First-principles data

r²SCAN predicts that a (0001) slab of hexagonal AlTaN2 (#194) has a work function of 4.32 eV.

VASP (PBEsol with hybrid band edges) gives 4H-SiC, doped with 10^18.1 cm⁻³ Al and 10^19.8 cm⁻³ Ge, grown at 2100 °C with anion share 1 a log10 of the holes per cm³ of 16.04, a log10 of the compensating charge per cm³ of 14.75 and a supersaturation of -0.436 eV.

r²SCAN gives rhombohedral NpO3 (neptunium trioxide) (#167) a formation energy of -2.94 eV/atom.

HSE gives orthorhombic MoO3 (molybdic oxide) (#40) a calculated least direct gap of 3.82 eV. Measurements on MoO3 (orthorhombic alpha-MoO3, Pnma) find a smallest direct gap of 3.2 eV (nanostructure, diffuse reflectance spectroscopy).

VASP (PBEsol with hybrid band edges) gives GaSb, doped with 10^17.3 cm⁻³ Be, grown at 500 °C with anion share 0.2 a log10 of the holes per cm³ of 18.16, an acceptor level of 0.0101 eV, a log10 of the compensating charge per cm³ of 14.16 and a supersaturation of -0.479 eV.

r²SCAN predicts that orthorhombic AgCdSb2O7 (#74) has a largest atomic moment of 0.38 μB, a magnetisation of 0.00 T and a lead of parallel spins over the best other order of -20 meV per magnetic atom.

r²SCAN gives hexagonal RhIrB2 (#187) a volume of 10.3 Å³/atom.

r²SCAN+D4 predicts that tetragonal HfNI (hafnium nitride iodide) (#129) has a calculated band gap of 2.37 eV.

r²SCAN+rVV10 predicts that tetragonal ZnWS4 (#82) has a magnetic moment of 0.00 μB/atom.

r²SCAN+D4 gives trigonal ZrNCl (zirconium nitride chloride) (#164) a density of 4.21 g/cm³ and an energy above competing phases of 6 meV/atom.

r²SCAN predicts that trigonal NiCu2Be3 (#164) has a magnetic moment of 0.00 μB/atom.

GGA-PBEsol predicts that the (111) diamond surface with 2/3 ML F and 1/3 ML H coverage at a strain of −3% has a grafting energy of 0.716 eV per site.

HSE gives monoclinic Pr2OSe2 (#14) (remark: 4f levels left out) a calculated least direct gap of 2.94 eV.

GGA-PBEsol predicts that Pd9B (P-31m) has a formation energy of -0.13 eV/atom.

r²SCAN gives Li2AuSn (F-43m) a density of 8.05 g/cm³, an energy above competing phases of -64 meV/atom, a cohesive energy of 3.01 eV/atom and a states at Fermi level of 0.24 per eV per atom.

r²SCAN+rVV10 gives PbTh3Si4O16 (P1) a formation energy of -3.21 eV/atom.

HSE predicts that rhombohedral calcium uranate has a calculated band gap of 3.80 eV.

r²SCAN gives the (001) surface of BaIr2Sn2 (I4/mmm) a surface energy of 0.71 J/m2.

band alignment in G0W0 (on r²SCAN's bands) predicts that a (0001) slab of rhombohedral boron monosulfide has an ionisation energy by G0W0 at the most stable face of 6.26 eV and an electron affinity by G0W0 of 2.80 eV.

r²SCAN gives monoclinic Sm3Co2Ge4 (#12) a density of 8.04 g/cm³, an energy above competing phases of 27 meV/atom and a states at Fermi level of 0.46 per eV per atom.

r²SCAN gives cubic IrZn (#221) a volume of 13.5 Å³/atom.

DD-RSH-CAM with spin-orbit coupling gives tetragonal Cs2CaI4 (#139) a calculated band gap of 6.22 eV.

GGA-PBEsol predicts that Tl-doped Cu (dilute limit, −0.8 GPa, 253 °C) (remark: positive pressure is hydrostatic tension) has a solute-vacancy binding energy of 0.413 eV and a solute's relaxation volume of 11.5 Å³.

r²SCAN gives monoclinic Pt3B (#8) a magnetic moment of 0.00 μB/atom.